Calculated properties

r2SCAN predicts that the (71-1) surface of Zr5N2 in C2/c has a surface energy of 2.05 J/m2.
the Bethe-Salpeter equation (on r2SCAN's bands) gives Ba2InO3I in P4/nmm (gap: HSE06) a binding energy of the lowest singlet exciton by the Bethe-Salpeter equation of 0.259 eV, a separation of the lowest singlet from the first that isn't dark of 0.000 meV and a height of the lowest singlet exciton above the lowest triplet of 13.5 meV.
HSE06 predicts that Sc2HfO5 in Pnma has a volume of 12.1 Å³/atom.
HSE06 predicts that Y3Mg2CrS8 in R-3m has a calculated band gap of 2.30 eV.
r2SCAN predicts that Mo3N2 in R-3m has a shear modulus of 154 GPa and a Young's modulus of 401 GPa.
Experimentally, Zr3N4 (Pnma) has a band gap of 1.8 eV (optical absorption). r2SCANh predicts that Zr3N4 in Pnma has a calculated band gap of 2.03 eV.
G0W0 from r2SCAN (with r2SCAN's spin-orbit coupling added) predicts that ordered Rb1.5Na0.5WO4 in P-3m1 has a calculated least direct gap by G0W0 with spin-orbit coupling of 7.73 eV and a calculated excess of the least direct gap over the band gap by G0W0 with spin-orbit coupling of 0.01 eV.
r2SCAN gives ordered V3Sn0.5Si0.5 in Pm-3 (remark: the magnetic order is undecided) a largest atomic moment of 0.17 μB, a magnetisation of 0.15 T, a size of the spin polarisation at Fermi level of 46 % and a lead of parallel spins over the best other order of 4 meV per magnetic atom.
r2SCAN predicts that Sr5V3O13 in P63/m has a density of 4.07 g/cm³, an energy above competing phases of 20 meV/atom and a cohesive energy of 5.89 eV/atom.
r2SCAN+rVV10 gives the (012) face of Y4SbS2 in Cmcm a surface energy of 1.09 J/m2.
r2SCAN predicts that ScZrSn in P63/mmc (remark: the magnetic order is undecided) has a net moment of 0.20 μB/atom.
r2SCAN+rVV10 gives CsCd4As3 in P4/mmm a bulk modulus of 33 GPa.
B3LYP gives La7Ag8GaO16 in R-3m (no spin) an energy of formation of -2.26 eV/atom.
In experiments on MnTiO3 (R-3), the ordered moment is 4.55 μB (powder, for Mn, 4.2 K, neutron diffraction). r2SCAN+U gives pyrophanite (MnTiO3) in R-3 a largest atomic moment of 4.16 μB, a magnetisation of 0.00 T and a lead of parallel spins over the best other order of -29 meV per magnetic atom.
r2SCAN gives the (10-10) face of Tb3Pt2In3 in P-62m a surface energy of 1.19 J/m2.
When ThTi2O6 (brannerite, C2/m) is measured, the formation enthalpy is -3.5642 eV/atom (drop solution calorimetry). r2SCAN gives ThTi2O6 in C2/c an energy of formation of -3.61 eV/atom.